First-principles data

hcp Co (space group P63/mmc) by SevenNet-l3i5 (machine-learned potential) => volume 11 Å³/atom; vs experimental value: volume 11.07 Å³/atom (diffraction)
cubic ordered Zn₀.₇₅Cd₀.₂₅Te (space group Pm3̄m, cubic) by PET-OMAD-S (machine-learned potential) => volume 24 Å³/atom
cubic AlN (space group F4̄3m, cubic) by LAK => volume 10 Å³/atom; vs experimental value: AlN (P63mc): volume 10.43 Å³/atom (diffraction)
Co3Pt2Cu3Al8 (space group Pmm2) by PBEsol => volume 13 Å³/atom
Pb2SSe (space group P4/nmm) by PBEsol => volume 27 Å³/atom
chalcopyrite InAgTe₂ by PBEsol => volume 33 Å³/atom; vs experimental value: volume 33.02 Å³/atom (diffraction)
chalcopyrite ZnGeP₂ (space group I4̄2d, tetragonal) by PBEsol => volume 20 Å³/atom; vs experimental value: volume 20.05 Å³/atom (diffraction)
orthorhombic ordered InAs₀.₆Sb₀.₄ (space group Imm2, orthorhombic) by PBE => volume 32 Å³/atom
cubic perovskite CsCdBr3 (space group Pm-3m) by r2SCAN => volume 34 Å³/atom; vs experimental value: volume 30.28 Å³/atom (diffraction)
RbO (space group Immm) by MACE-MPA-0 (machine-learned potential) => volume 23 Å³/atom
monoclinic Pt₂IrPd₃Ge₃ (space group Pm, monoclinic) by revTPSS => volume 15 Å³/atom
zinc-blende AlP (space group F4̄3m, cubic) by SevenNet-l3i5 (machine-learned potential) => volume 21 Å³/atom
orthorhombic HfSi₃O₈ (space group Immm, orthorhombic) by PBEsol => volume 9 Å³/atom
antifluorite K₂Se by PBE => volume 39 Å³/atom; vs experimental value: volume 37.69 Å³/atom (diffraction)
cubic AgRbCsSbCl₆ (space group F4̄3m, cubic) by PET-OMAD-S+D3(BJ) (machine-learned potential) => volume 28 Å³/atom
triclinic ordered Hf₀.₅Ti₀.₅WO₄ (space group P1, triclinic) by PBEsol => volume 10 Å³/atom
rhombohedral ordered CdSe₀.₂Te₀.₈ (space group R3m, rhombohedral) by bond-order (force field) => volume 33 Å³/atom
WZ InP by PET-OMAD-S (machine-learned potential) => volume 25 Å³/atom; vs experimental value: InP (F-43m): volume 25.27 Å³/atom (diffraction)
tetragonal ordered Sn₀.₅Ge₀.₅O₂ (space group I4₁md, tetragonal) by LDA => volume 11 Å³/atom
Ni2AgSn (space group Fm-3m) by PET-OMAD-S (machine-learned potential) => volume 14 Å³/atom
orthorhombic C₃Si₅ (space group Amm2, orthorhombic) by PET-MAD-S 1.6 (machine-learned potential) => volume 12 Å³/atom
SiGe3 (space group P3m1) by Tersoff (force field) => volume 22 Å³/atom
monoclinic W₃Ge₂Si₄ (space group C2/m, monoclinic) by PET-OMat-S (machine-learned potential) => volume 14 Å³/atom
Al4CoRu3 (space group Im-3m) by PBE => volume 13 Å³/atom